DFT results

We ran r2SCAN meta-GGA on TaNbCo$_4$Al$_6$ (I4/mmm) (-0.5% biaxial strain in the (100) plane) (remark: without LO-TO splitting) and found that its highest-frequency Γ mode without LO–TO splitting is 413 1/cm.

We ran MACE-MPA-0 (machine-learned potential) on ZrIrPtNi (Pmmm) (remark: without LO-TO splitting) and found that its highest-frequency Γ mode without LO–TO splitting is 207 1/cm.

We ran HSE06 hybrid DFT on Na$_2$CuAsS$_4$ (I-42m) (remark: without LO-TO splitting) and found that its highest-frequency Γ mode without LO–TO splitting is 404 1/cm.

When silicon dioxide (SiO$_2$) (I4/m) is calculated with DFT (PBEsol) (remark: without LO-TO splitting), the highest-frequency Γ mode without LO–TO splitting is 957 1/cm. Experimentally, SiO2 (rutile (stishovite), P42/mnm) has a highest zone-centre phonon of 967 cm⁻¹ (Raman scattering).

When PtCuAgZn (P4mm) is calculated with DFT (PBEsol) (remark: without LO-TO splitting), the highest-frequency Γ mode without LO–TO splitting is 221 1/cm.

We ran DFT (PBEsol) on K5AgO2Po (P4/mmm) (remark: without LO-TO splitting) and found that its highest-frequency Γ mode without LO–TO splitting is 531 1/cm.

We ran PET-OMat-S (machine-learned potential) on Rh$_2$Pd$_3$ (I4/mmm) (on the lattice of Rh2Ni3) (remark: without LO-TO splitting) and found that its highest-frequency Γ mode without LO–TO splitting is 332 1/cm.

When MnPd$_2$ (C2/m) is calculated with r2SCAN meta-GGA (remark: not the ground state; without LO-TO splitting), the highest-frequency Γ mode without LO–TO splitting is 216 1/cm.

When YGaAl2N4 (Pmm2) (+1.2% uniaxial strain along [010]) is calculated with HSE06 hybrid DFT (remark: without LO-TO splitting), the highest-frequency Γ mode without LO–TO splitting is 732 1/cm.

We ran r2SCAN meta-GGA on In$_2$GaAsSb$_2$ (P-4m2) (at 8 GPa) (remark: without LO-TO splitting) and found that its highest-frequency Γ mode without LO–TO splitting is 249 1/cm.

We ran rVV10 on Li$_2$TeIBr$_5$ (Cm) (-2% uniaxial strain along [100]) (remark: without LO-TO splitting) and found that its highest-frequency Γ mode without LO–TO splitting is 262 1/cm.

When Zr2Tl (I4/mmm) is calculated with HISS (remark: without LO-TO splitting), the highest-frequency Γ mode without LO–TO splitting is 225 1/cm.